DFT results

| Formula | Space group | System | Theory | Result | lab value |
|---|---|---|---|---|---|
| Bi1 Sb1 Se3 | No. 160 | - | r2SCAN+D4 | mean electron effective mass 0.15 m_e | - |
| Hf1 S1 Se1 | No. 156 | - | PBE+D3(BJ) | static dielectric constant 35.5 | Hf1 S1 Se1 (CdI2 type, P-3m1): static permittivity 37 (in the basal plane, 298 K, infrared reflectance) |
| niobium arsenide (NbAs) | No. 109 | - | PET-OMAD-S (machine-learned potential) | volume 17.2 Å³/atom | volume 17.39 Å³/atom (diffraction) |
| ordered In0.4Ga0.6As | No. 160 | on the lattice of In2Ga3P5 | PET-OMat-S (machine-learned potential) | lowest optical phonon at the zone centre (negative if imaginary) 11.33 cm⁻¹ | - |